First-principles data

Mo3Mn (space group Cmmm) was studied in DFT (LDA), where its net magnetization equals 0.41 Bohr magnetons per atom.

VZrPtS6 (space group P3m1) (on the lattice of HfZrPtS6) was studied in DFT (LDA), where its net magnetization equals 0.12 Bohr magnetons per atom.

Within DFT (r2SCAN), VPd2 (space group Cmcm) is found to have a net magnetization of 0.30 Bohr magnetons per atom.

Within MS-B86bl, Mn3FeAl4 (space group No. 123) (remark: doubtful: it relaxed to a cell whose proportions differ from the given one's by over 8%) is found to have a net magnetization of 1.09 Bohr magnetons per atom.

Within DFT (LDA), Mn2Pb (space group No. 194) is found to have a net magnetization of 1.93 Bohr magnetons per atom.

Within r2SCAN+rVV10, Co3IrNi (space group Cm) is found to have a net magnetization of 1.46 Bohr magnetons per atom.

Within hybrid DFT (HSE06), FePtNi10 (space group No. 12) (-1.6% uniaxial strain along [010]) is found to have a net magnetization of 1.05 Bohr magnetons per atom.

KMnSe2 (space group No. 119) was studied in vdW-DF-cx, where its net magnetization equals 1.00 Bohr magnetons per atom.

Within MGGAC, vanadium(IV) selenide (space group No. 160) is found to have a net magnetization of 0.33 Bohr magnetons per atom.

MgCr2SnO6 (space group No. 146) (on the lattice of MnCr2SnO6) was studied in AM05, where its net magnetization equals 0.60 Bohr magnetons per atom.

Within optB88-vdW, MnGaGe (space group No. 129) is found to have a net magnetization of 0.60 Bohr magnetons per atom. When it is measured, the net moment is 0.553 μB/atom (at 4.2 K, from the saturation magnetisation).

Na2MnSnTe4 (space group No. 81) was studied in hybrid DFT (HSE06) (remark: doubtful: it relaxed to a cell whose proportions differ from the given one's by over 8%), where its net magnetization equals 0.00 Bohr magnetons per atom.